Computed values

We ran HSE06 on Y₂Sc₂AlN₅ [R3m] (under uniaxial strain of +1% in the [11̄00] direction) and found that its a is 3.261 Å, its unit-cell parameter c is 39.38 Å, its calculated density is 5.045 g/cm^3, its mean nearest-neighbour distance is 2.262 Å, its distance from scandium to the closest atom in its first coordination shell is 2.256 Å and its largest Sc–ligand distance in the first coordination shell is 2.297 Å.
When Cu₆SnWSe₄S₄ [Imm2] (biaxially strained by +0.8% in the (010) plane) is calculated with HSE06, the a is 7.922 Å, the unit cell dimension b is 7.850 Å, the unit-cell parameter c is 11.24 Å, the calculated density is 5.361 g/cm^3, the mean nearest-neighbour distance is 2.342 Å and the distance from tungsten to the closest atom in its first coordination shell is 2.241 Å.
We ran PBEsol on Au6P3Te2Se [Cm] (remark: doubtful) and found that its a is 7.362 Å.
When B₄P₂AsSb [Amm2] (pressurized to 2.5 GPa) is calculated with r2SCAN, the a is 3.352 Å, the unit cell dimension b is 6.715 Å, the unit-cell parameter c is 9.551 Å, the calculated density is 4.664 g/cm^3, the mean nearest-neighbour distance is 2.012 Å and the distance from antimony to the closest atom in its first coordination shell is 2.162 Å.
When B2 RuGa is calculated with r2SCAN, the a is 3.001 Å, the calculated density is 10.50 g/cm^3, the mean nearest-neighbour distance is 2.599 Å and the avg. distance from Ru to its 8 NNs is 2.599 Å. Measurements on it find a = 3.01 Å (CsCl type).
We ran r2SCAN on KNaTl2I4 [P2/m] (+1.5% uniaxial strain along [100]) and found that its a is 8.588 Å, its unit cell dimension b is 4.855 Å, its unit-cell parameter c is 8.503 Å, its calculated density is 4.849 g/cm^3, its mean nearest-neighbour distance is 3.414 Å and its distance from sodium to the closest atom in its first coordination shell is 3.354 Å.
We ran r2SCAN on Cu₂CdGeTe₄ [I4̄2m] and found that its a is 6.183 Å, its unit-cell parameter c is 12.00 Å, its calculated density is 5.956 g/cm^3 and its mean nearest-neighbour distance is 2.614 Å. Experiment gives Cu2CdGeTe4 (I-42m) a = 6.14 Å (tetragonal, XRD) and a density of 6.05 g/cm³ (tetragonal).
We ran r2SCAN on TlSe-type InGaTe₂ and found that its a is 8.539 Å, its unit-cell parameter c is 6.785 Å, its calculated density is 5.904 g/cm^3 and its mean nearest-neighbour distance is 2.837 Å.
We ran HSE06 on Ga₄AlAs₃N₂ [C2] and found that its a is 11.34 Å, its unit cell dimension b is 5.190 Å, its unit-cell parameter c is 8.121 Å, its calculated density is 5.396 g/cm^3, its mean nearest-neighbour distance is 2.110 Å and its lattice parameter β (conventional cell) is 134.0 degrees.
We ran r2SCAN on Sr₂Sb₂O₂S₃ [C2/m] (biaxially strained by -2.4% in the (001) plane) and found that its a is 12.69 Å, its unit cell dimension b is 3.811 Å, its unit-cell parameter c is 9.458 Å, its calculated density is 4.747 g/cm^3, its mean nearest-neighbour distance is 2.309 Å and its distance from sulfur to the closest atom in its first coordination shell is 2.678 Å.
We ran HSE06 on Pb₅Sn₂S₅Se₂ [R3m] and found that its a is 4.230 Å, its unit-cell parameter c is 72.56 Å, its calculated density is 7.053 g/cm^3 and its mean nearest-neighbour distance is 2.970 Å.
We ran r²SCAN+D3(BJ) on β-GaSe [P63/mmc] (started as P63/mmc) and found that its a is 3.754 Å, its unit-cell parameter c is 16.06 Å, its calculated density is 5.039 g/cm^3, its mean nearest-neighbour distance is 2.444 Å and its min. NN distance for Ga is 2.431 Å. As measured, it has a = 3.75 Å (β) and a density of 5.03 g/cm³ (hexagonal).
We ran r2SCAN on Li₃MoO₃F₃ [R3] and found that its a is 5.041 Å, its unit-cell parameter c is 13.87 Å, its calculated density is 3.621 g/cm^3, its mean nearest-neighbour distance is 1.883 Å, its distance from molybdenum to the closest atom in its first coordination shell is 1.745 Å and its largest Mo–ligand distance in the first coordination shell is 1.745 Å.
When Na₃HgF₆ [R3] (pressurized to 12 GPa) is calculated with r2SCAN, the a is 5.644 Å, the unit-cell parameter c is 12.70 Å, the calculated density is 5.452 g/cm^3, the mean nearest-neighbour distance is 2.106 Å, the distance from fluorine to the closest atom in its first coordination shell is 2.098 Å and the largest F–ligand distance in the first coordination shell is 2.248 Å.
We ran r2SCAN on VGe2 [I4/mmm] and found that its a is 3.259 Å, its unit-cell parameter c is 8.177 Å, its calculated density is 7.502 g/cm^3 and its mean nearest-neighbour distance is 2.638 Å.
When SnSi3 [P3m1] (-2% uniaxial strain along [0001]) is calculated with r2SCAN, the a is 4.037 Å, the unit-cell parameter c is 6.555 Å, the calculated density is 3.643 g/cm^3, the mean nearest-neighbour distance is 2.406 Å, the distance from silicon to the closest atom in its first coordination shell is 2.337 Å and the largest Si–ligand distance in the first coordination shell is 2.572 Å.
We ran HSE06 on GaAl₂PSb₂ [Imm2] and found that its a is 4.191 Å, its unit cell dimension b is 12.57 Å, its unit-cell parameter c is 5.925 Å, its calculated density is 4.237 g/cm^3, its mean nearest-neighbour distance is 2.475 Å and its avg. distance from Ga to its 4 NNs is 2.554 Å.
When VInSbF₆ [P3] (biaxially strained by -1% in the (0001) plane) is calculated with r²SCAN+rVV10, the a is 5.784 Å, the unit-cell parameter c is 5.024 Å, the calculated density is 4.581 g/cm^3, the mean nearest-neighbour distance is 2.079 Å, the distance from vanadium to the closest atom in its first coordination shell is 2.032 Å and the largest V–ligand distance in the first coordination shell is 2.117 Å.
We ran r2SCAN on IrAsTe [P2₁3] and found that its a is 6.204 Å, its calculated density is 10.98 g/cm^3, its mean nearest-neighbour distance is 2.551 Å and its avg. distance from Te to its 4 NNs is 2.637 Å. Experimentally, IrAsTe (pyrite type, Pa-3) has a density of 11.19 g/cm³ (298 K, X-ray density).
We ran r2SCAN on Zn2GaAl [C2/m] (at 12 GPa) and found that its a is 8.941 Å, its unit cell dimension b is 2.708 Å, its unit-cell parameter c is 4.645 Å, its calculated density is 6.816 g/cm^3, its mean nearest-neighbour distance is 2.671 Å and its distance from aluminum to the closest atom in its first coordination shell is 2.681 Å.
When BaHgSe₂ [Amm2] (under uniaxial strain of +2% in the [100] direction) is calculated with r2SCAN, the a is 4.488 Å, the unit cell dimension b is 11.65 Å, the unit-cell parameter c is 9.843 Å, the calculated density is 6.399 g/cm^3, the mean nearest-neighbour distance is 2.746 Å and the distance from selenium to the closest atom in its first coordination shell is 2.482 Å.
When Fr₅HBr₄ [I4/m] is calculated with r2SCAN, the a is 11.54 Å, the unit-cell parameter c is 7.376 Å, the calculated density is 4.856 g/cm^3, the mean nearest-neighbour distance is 3.519 Å and the avg. distance from Fr to its 6 NNs is 3.668 Å.
When Cd₃HgS₄ [P3m1] is calculated with r2SCAN, the a is 4.173 Å, the unit-cell parameter c is 13.56 Å, the calculated density is 5.409 g/cm^3 and the mean nearest-neighbour distance is 2.548 Å.
When SrGa₄S₇ [C2/c] is calculated with HSE06, the a is 16.57 Å, the unit cell dimension b is 10.92 Å, the unit-cell parameter c is 6.841 Å, the calculated density is 3.302 g/cm^3, the mean nearest-neighbour distance is 2.314 Å and the lattice parameter β (conventional cell) is 106.2 degrees.
We ran r2SCAN on wurtzite CdS [P63mc] (+1.5% uniaxial strain along [1-100]) and found that its a is 4.207 Å, its unit-cell parameter c is 6.747 Å, its calculated density is 4.691 g/cm^3, its mean nearest-neighbour distance is 2.550 Å, its distance from cadmium to the closest atom in its first coordination shell is 2.550 Å and its largest Cd–ligand distance in the first coordination shell is 2.555 Å. In experiments on unstrained CdS (wurtzite, P63mc), a = 4.16, c = 6.76 Å (300 K) and the density is 4.83 g/cm³.
We ran r2SCAN on Cd2SnO4 [Pbam] and found that its a is 5.587 Å, its unit cell dimension b is 9.934 Å, its unit-cell parameter c is 3.200 Å, its calculated density is 7.621 g/cm^3, its mean nearest-neighbour distance is 2.129 Å and its distance from oxygen to the closest atom in its first coordination shell is 2.052 Å. As measured, it has a = 5.546, b = 9.888, c = 3.193 Å (diffraction, on the paper's own axes).
When NaSr₂SbO [P4/mmm] is calculated with r2SCAN, the a is 5.092 Å, the unit-cell parameter c is 4.769 Å, the calculated density is 4.511 g/cm^3 and the mean nearest-neighbour distance is 2.670 Å.
We ran r2SCAN on Sc₃Zn₂Ga [P3̄m1] (biaxially strained by +1.6% in the (0001) plane) and found that its a is 4.786 Å, its unit-cell parameter c is 5.749 Å, its calculated density is 4.882 g/cm^3, its mean nearest-neighbour distance is 2.832 Å, its distance from zinc to the closest atom in its first coordination shell is 2.811 Å and its largest Zn–ligand distance in the first coordination shell is 3.407 Å.
We ran HSE06 on Mg3MoP4 [Pmn21] and found that its a is 8.135 Å, its unit cell dimension b is 7.070 Å, its unit-cell parameter c is 6.561 Å, its calculated density is 2.576 g/cm^3, its mean nearest-neighbour distance is 2.372 Å and its distance from magnesium to the closest atom in its first coordination shell is 2.536 Å.
When B₄PAs₂Sb [Pmm2] (biaxially strained by -0.5% in the (100) plane) is calculated with r2SCAN, the a is 3.421 Å, the unit cell dimension b is 3.402 Å, the unit-cell parameter c is 9.674 Å, the calculated density is 5.101 g/cm^3, the mean nearest-neighbour distance is 2.065 Å and the distance from phosphorus to the closest atom in its first coordination shell is 2.004 Å.
When LaLuCo2Si2 [Imma] (+1.2% uniaxial strain along [100]) is calculated with r2SCAN, the a is 5.501 Å, the unit cell dimension b is 5.459 Å, the calculated density is 7.263 g/cm^3, the mean nearest-neighbour distance is 2.503 Å, the distance from lanthanum to the closest atom in its first coordination shell is 2.996 Å and the largest La–ligand distance in the first coordination shell is 3.965 Å.
We ran PBEsol on Sc3Ni2Zn [P4/mmm] and found that its a is 3.181 Å, its unit-cell parameter c is 9.564 Å, its calculated density is 5.451 g/cm^3 and its mean nearest-neighbour distance is 2.728 Å.